formula  space group  case  observed  method  result
monoclinic Ga2 Pt3 Zn3  Pm, #6  on the lattice of Pt3Hg3Ga2  -  GGA-PBE  mean distance to the nearest neighbour 2.544 Å; mean distance from the Zn site to its first shell of neighbours 2.782 Å
rhombohedral In1 N2 Sc1  R-3m, #166  -  -  PET-OMAD-S+D3(BJ) (machine-learned potential)  volume 11.6 Å³ per atom
double perovskite Ba₂FeMoO₆  Fm3̄m, no. 225  +1.5% [111] uniaxial strain  unstrained Ba2FeMoO6 (Fm-3m): a = 8.069 Å (synchrotron diffraction)  GGA-PBEsol  lattice constant a 8.065 Å; density 6.617 g/cm³; mean distance to the nearest neighbour 2.139 Å; shortest distance from Ba to its first shell of neighbours 2.835 Å; longest distance from Ba to its first shell of neighbours 2.872 Å; mean transverse strain -0.355 %
hexagonal C4 Mo3 W1  P6$_3$/mmc, #194  +2.4% biaxial strain in the (0001) plane  -  r²SCAN  strain normal to the (0001) plane -1.262 %
rhombohedral Au1 O2 Rb3  R-3c, #167  -  -  MACE-MPA-0+D3(BJ) (machine-learned potential)  elastic constant C44 10.39 GPa; Poisson's ratio (Hill average) 0.349; longitudinal speed of sound in a polycrystal 2.777 km/s; transverse speed of sound in a polycrystal 1.336 km/s; elastic Debye temperature 152.9 K
monoclinic Cd3 Se4 Zn1  P2$_1$, #4  +0.5% uniaxial strain along [001]  -  GGA-PBEsol  theoretical band gap 0.66 eV
hexagonal Hf1 N2 W1  P-6, #174  -  -  GGA-PBEsol  theoretical band gap 0.00 eV
orthorhombic Hf3 Zr1  Pmm2, #25  -  -  MACE-MPA-0 (machine-learned potential)  volume 22.7 Å³ per atom
Pb4Se3Te  C2/m  +1.5% biaxial strain in the (100) plane  -  GGA-PBEsol  theoretical smallest direct gap 0.337 eV
orthorhombic Si2 Ti1 Zr1  Pmmm, #47  -  -  GGA-PBE  lowest optical phonon at the zone centre (negative if imaginary) 31.94 cm⁻¹
TaMo2ReS8  Pmm2  -  -  rev-vdW-DF2  hole mass (harmonic mean over directions) 0.782 m_e
orthorhombic Ga2 N5 Sc3  Immm, #71  on the lattice of Sc3In2N5  -  HSE06  theoretical smallest direct gap 2.164 eV
cubic Ge1 O4 Si1  F-43m, #216  -  -  r²SCAN  theoretical smallest direct gap 4.804 eV
Li2TaNbO6  R-3  at 3 GPa  -  HSE06@PBE  theoretical smallest direct gap 4.893 eV
AlH3  R-3c  +2% uniaxial strain along [0001], other dimensions held  -  GGA-PBE  mean electron mass 0.30 electron masses
cubic Ba2 O6 Sn1 Ti1  Fm-3m, #225  +2.25% biaxial strain in the (110) plane  -  PET-OMAD-S (machine-learned potential)  volume 13.7 Å³ per atom